DFT results

Zn5S2Se2Te(11-20) slab in R3m, no. 160, 4.0 Å thick layer by GGA-PBE → E_vac − E_CBM 3.19 eV
SnGe in F-43m, (110) surface, 11.0 Å film, hydrogen-capped by PW91 → E_vac − E_CBM 4.24 eV
lead cadmium telluride (PbCdTe2) in R-3m, no. 166, (11-20) slab, 4.5 Å thick layer by GGA-PBE → E_vac − E_CBM 3.88 eV
GeSiO4 in C2221, (110) surface, 15.2 Å film by revTPSS → E_vac − E_CBM 4.16 eV
rhombohedral MoS2, atomically thin sheet, 2L by HSE06@PBE (remark: doubtful) → E_vac − E_CBM 3.85 eV; vs experimental value: MoS2 (P63/mmc): electron affinity = 4 eV
indium gallium sulfide (InGaS2) in P-3m1, no. 164, atomically thin sheet, 2L by PBE+D3(BJ) → E_vac − E_CBM 4.66 eV
2H-WS2, atomically thin sheet, layer count 1 by r2SCAN+rVV10 → E_vac − E_CBM 3.88 eV; vs experimental value: WS2 (R3m): electron affinity = 3.62 eV (film, 1 layer, inverse photoemission with UPS)
carobbiite (KF), (001) slab, 16.3 Å thick layer by GGA-PBEsol → E_vac − E_CBM 0.74 eV
GeSi2 in C2/m, (100) surface, 11.8 Å film, hydrogen-capped by HSE06@PBE → E_vac − E_CBM 3.33 eV
CSi7(11-20) slab in P3m1, no. 156, 3.6 Å thick layer by WC → E_vac − E_CBM 4.31 eV
SnSSe in P3m1, no. 156, atomically thin sheet, 2L by LDA → E_vac − E_CBM 5.80 eV
LuF3 in P-3m1, (11-20) surface, 3.9 Å film by r²SCAN → E_vac − E_CBM 1.84 eV
calcium cadmium fluoride (CaCdF4) in C2/m, no. 12, (100) slab, 18.7 Å thick layer by GGA-PBEsol → E_vac − E_CBM 3.77 eV
indium gallium nitride (InGa2N3) in Imm2, no. 44, (010) slab, 20.0 Å thick layer by GGA-PBEsol → E_vac − E_CBM 5.16 eV
In2SeS in R3m, no. 160, atomically thin sheet, 4L by r2SCAN+D3(BJ) (remark: doubtful) → E_vac − E_CBM 4.94 eV
yttrium vanadium oxide (YVO4) in I41/amd, no. 141, (110) slab, 10.1 Å thick layer by LDA+U → E_vac − E_CBM 4.79 eV
HgGeBr5Cl, atomically thin sheet by LDA (remark: doubtful) → E_vac − E_CBM 5.63 eV
magnesium lead oxide (MgPbO2) in P4mm, no. 99, atomically thin sheet, 2L by rev-vdW-DF2 (remark: doubtful) → E_vac − E_CBM 2.52 eV
lithium silver fluoride (LiAgF4) in P21/c, no. 14, (001) slab, 8.1 Å thick layer by GGA-PBEsol → E_vac − E_CBM 7.64 eV
PtSSe in P21/m, no. 11, atomically thin sheet, 2L by rev-vdW-DF2 → E_vac − E_CBM 4.91 eV
HfSnO4 in P21/m, (100) surface, 11.3 Å film by GGA-PBE → E_vac − E_CBM 4.94 eV
β-HfNCl, atomically thin sheet, 2L by vdW-DF-C09 → E_vac − E_CBM 4.52 eV
TiGeO4 in Cmmm, (010) surface, 12.9 Å film by GGA-PBEsol → E_vac − E_CBM 6.46 eV
alpha-CdSO4(100) slab in Pmn21, no. 31, 13.1 Å thick layer by PBE+D3(BJ) → E_vac − E_CBM 4.61 eV